{"compound": "CdK2Ge", "space_group": "Cmcm, No. 63", "system": "P = 1 GPa", "method": "SCAN+rVV10", "volume [A^3/atom]": 31.1}
{"compound": "MoH3F3", "space_group": "R3m, No. 160", "method": "HSE06+D3", "calculated minimum direct band gap [eV]": 4.705, "directionally averaged hole effective mass (harmonic mean) [m₀]": 1.512}
{"compound": "Al3Ni2CoZr2Hf", "space_group": "Amm2, No. 38", "system": "(001) biaxial strain, ε = -1%", "method": "PBEsol+DMFT", "max. long-lived d moment (PM state) [μB]": 0.143, "largest instantaneous d-electron local moment [μB]": 1.355, "mass enhancement factor": 1.124}
{"compound": "LaPS", "space_group": "Pnma, No. 62", "system": "+3% uniaxial deformation along [100], cell otherwise fixed", "method": "r2SCANh", "calculated minimum direct band gap [eV]": 1.277}
{"compound": "Na2ScInCl6", "space_group": "R3", "system": "R3 order with 25% unlike pairs", "method": "DFT (PBEsol)", "E − E(R3 order, 100% unlike pairs) [meV per atom]": -2.782}
{"compound": "Pb2Sn2SeTe3", "space_group": "Cmmm, No. 65", "system": "P = 1 GPa", "method": "DFT (r2SCAN)", "largest Sn–ligand distance in the first coordination shell [Å]": 3.230, "ΔV/V0 [%]": -2.145}
{"compound": "magnesium metagermanate", "space_group": "Pnma, No. 62", "system": "lattice parameters set to MgSiO3 values", "method": "DFT-LDA", "calculated minimum direct band gap [eV]": 4.552, "measured": "unstrained MgGeO3 (Pbca): optical gap 5.68 eV (polycrystal, 295 K, diffuse reflectance)"}
{"compound": "LaHI2", "space_group": "P63/mmc, No. 194", "method": "DFT-LDA", "electron effective mass [m₀]": 1.07}
{"compound": "Ni3Ir7", "space_group": "C2/m, No. 12", "system": "(001) biaxial strain, ε = +2.25%", "method": "DFT (PBEsol)", "lattice parameter a [Å]": 13.82, "b lattice parameter [Å]": 3.834, "cell length c [Å]": 5.225, "mass density [g/cm3]": 18.74, "mean nearest-neighbour distance [Å]": 2.602, "d_min(Ir–first shell) [Å]": 2.599}
{"compound": "SnInCo", "space_group": "F-43m, No. 216", "method": "hybrid DFT (HSE06)", "DOS within ~0.2 eV of EF [states/eV per atom]": 0.459, "mean Fermi velocity ⟨vF⟩ [10⁵ m/s]": 9.155}
{"compound": "Lu2Ca2O5", "space_group": "P4/mmm, No. 123", "method": "HISS+SOC", "remark": "doubtful: the cell is unstable against strain in DFT", "C11 [GPa]": 161.5, "C12 [GPa]": 175.5, "C13 [GPa]": 67.54, "C33 [GPa]": 153.2, "C44 [GPa]": 17.62}
{"compound": "Cu3CdBe3S7", "space_group": "R3m, No. 160", "method": "DFT (r2SCAN)", "DOS within ~0.4 eV of EF [states/eV per atom]": 0.439}
{"compound": "Sr2GeS3", "space_group": "C2/c, No. 15", "method": "HSE03", "calculated minimum direct band gap [eV]": 3.043, "median ħω of optical transitions [eV]": 5.428}
{"compound": "Al2Ge2O7", "space_group": "P43212, No. 96", "method": "MACE-MPA-0 (machine-learned potential)", "volume [A^3/atom]": 11.1, "measured": "Al2Ge2O7 (C2/c): volume 11.39 Å³/atom (diffraction)"}
{"compound": "germanium monosulfide", "space_group": "Imma, No. 74", "system": "P = 3 GPa", "method": "vdW-DF-cx", "volume [A^3/atom]": 24.2, "measured": "GeS (Pnma) at ambient pressure: volume 20.48 Å³/atom (diffraction)"}
{"compound": "K2Na2PoS", "space_group": "P4/nmm", "method": "PET-MAD-S 1.6+D3(BJ) (machine-learned potential)", "volume [A^3/atom]": 30.0}
{"compound": "TaFeGa5", "space_group": "P4/mmm", "system": "-2.25% biaxial strain in the (001) plane, other dimensions held", "method": "DFT-LDA", "remark": "doubtful: the k-mesh, or the interpolation on it, may be too coarse", "DOS within ~0.2 eV of EF [states/eV per atom]": 0.448}
{"compound": "Zn3CoMg2", "space_group": "R-3m, No. 166", "system": "sheared by +3.6% between the [11-20] and [1-100] axes", "method": "hybrid DFT (HSE06)", "calculated Eg [eV]": 0.00}
{"compound": "ZnBe4Te5", "space_group": "I-4m2, No. 119", "method": "mBEEF", "remark": "doubtful: it includes the strain energy of another functional's geometry", "heat of formation [eV atom⁻¹]": -0.48}
{"compound": "Cd2Sn4S3Se3", "space_group": "C2/m, No. 12", "system": "P = 6 GPa", "method": "DFT (r2SCAN)", "calculated Eg [eV]": 0.00}
{"compound": "Mo3Au5", "space_group": "Cmmm", "method": "PET-OMat-S (machine-learned potential)", "heat of formation [eV atom⁻¹]": 0.28}
{"compound": "C20H17N3O3", "space_group": "P1, No. 1", "system": "P = 2 GPa", "method": "HSE06+D3", "remark": "doubtful", "directionally averaged hole effective mass (harmonic mean) [m₀]": 3.396}
{"compound": "Y3Se2S2", "space_group": "C2/m, No. 12", "method": "DFT (r2SCAN)", "mass density [g/cm3]": 4.330, "mean nearest-neighbour distance [Å]": 2.755, "lattice parameter a [Å]": 14.86, "b lattice parameter [Å]": 4.037, "cell length c [Å]": 6.997, "∠(a, c) of the conventional cell [deg]": 116.7}
{"compound": "VRu7", "space_group": "P-6m2", "method": "DFT (PBEsol)", "bulk modulus [GPa]": 329}